Computed values

C8O4Te2 (space group Pnnm, No. 58) (+3% biaxial (001) strain at constant perpendicular cell length) was studied in rVV10, where its theoretical electronic band gap equals 0.73 eV.

PtSn3S2Se6 (space group P2/m, No. 10) was studied in HSE06+D3, where its theoretical electronic band gap equals 1.19 eV.

Within r2SCAN meta-GGA, Ag2BaGe2 (space group I4/mmm, No. 139) (+0.8% uniaxial deformation along [100]) is found to have an average volume per atom of 23.0 A^3/atom. When unstrained Ag2BaGe2 (I4/mmm) is measured, the volume is 22.42 Å³/atom (diffraction).

Sn2NbTiAs2 (space group P4mm, No. 99) ((001)-plane biaxial strain: +1.5%) was studied in GGA-PBEsol, where its DOS within ~0.2 eV of EF equals 0.371 states/eV per atom, its total energy per atom referenced to zero strain equals 6.957 meV atom⁻¹ and its average of the two in-plane principal stresses (tension taken as positive) equals 3.666 GPa.

Within MACE-MPA-0 (machine-learned potential), CsBi2 (space group Fd-3m) is found to have an average volume per atom of 39.2 A^3/atom.

Within GGA-PBEsol, ZnNi5 (space group Cmmm) is found to have an average volume per atom of 10.7 A^3/atom.

Re2Mo2S5Te3 (space group P3m1, No. 156) was studied in rVV10, where its average volume per atom equals 21.2 A^3/atom.

Within HSE06 hybrid DFT, YPt2Ge2 (space group P4/nmm) (at 3 GPa) (remark: doubtful: the cell's symmetry or starting geometry may have kept it from a lower structure) is found to have an average volume per atom of 17.8 A^3/atom.

Within DFT-LDA, MoNbC2 (space group P-62m, No. 189) is found to have a theoretical electronic band gap of 0.00 eV.

Tl3Pd4 (space group R-3, No. 148) was studied in PET-OMAD-S (machine-learned potential), where its average volume per atom equals 18.1 A^3/atom.

SmCsO2 (space group R-3m, No. 166) was studied in GGA-PBEsol, where its DOS within ~0.2 eV of EF equals 1.629 states/eV per atom, its mean Fermi velocity ⟨vF⟩ equals 0.528 10⁵ m/s, its spin polarisation in the vicinity of the Fermi level equals 100 % and its maximum local spin moment equals 5.036 Bohr magnetons.

ordered In0.75Al0.25Sb (space group R-3m, No. 166) was studied in HSE06 hybrid DFT, where its theoretical electronic band gap equals 0.00 eV.

Cs2CaClI3 (space group Immm) was studied in r2SCAN meta-GGA (remark: doubtful), where its orientationally averaged effective hole mass (harmonic average) equals 1.596 m₀.

Within r2SCAN meta-GGA, Sr4N4ClF (space group C2, No. 5) is found to have a DOS within ~0.2 eV of EF of 0.363 states/eV per atom.

Within AM05, AlPdZr (space group Imma, No. 74) is found to have a formation enthalpy of -0.74 eV per atom.

SbB2N3 (space group P63/m, No. 176) was studied in r²SCAN+rVV10 (remark: doubtful), where its formation enthalpy equals -0.20 eV per atom.

Within r2SCAN meta-GGA, InYb3C (space group Pm-3m, No. 221) is found to have a formation enthalpy of -0.20 eV per atom.

Within GGA-PBEsol, AlYGeO5 (space group Pbam, No. 55) ((010)-plane biaxial strain: +1.5%) is found to have a total energy per atom referenced to zero strain of 4.840 meV atom⁻¹ and an average of the two in-plane principal stresses (tension taken as positive) of 4.850 GPa.

CoLiCs2F6 (space group P-3m1, No. 164) was studied in PBEsol+SOC, where its total magnetic moment per atom equals 0.40 Bohr magnetons per atom.

Zn7Se6Te (space group R3m, No. 160) was studied in r2SCAN meta-GGA, where its electron effective mass equals 0.12 m₀.

Within HSE06+D3, Bi4PbSrO8 (space group Cm, No. 8) is found to have a theoretical minimum vertical band gap of 3.425 eV.

Within PET-OMat-S (machine-learned potential), BaScRhO6 (space group P-31c) is found to have an average volume per atom of 16.0 A^3/atom.

PbBa2Te3 (space group P-3m1, No. 164) ((0001)-plane biaxial strain: +2%) was studied in TPSS, where its electron effective mass equals 0.27 m₀.

Within r2SCAN meta-GGA, GaZnCuIr (space group I-4m2, No. 119) ((001)-plane biaxial strain: +2.4%) is found to have a cell parameter a of 3.913 angstrom, a unit-cell edge length c of 7.037 angstrom, a theoretical density of 12.05 g/cm3, a mean nearest-neighbour distance of 2.631 angstrom, a min. Zn–1NN distance of 2.631 angstrom and a longest Zn–X distance (X = first-shell neighbor) of 2.767 angstrom.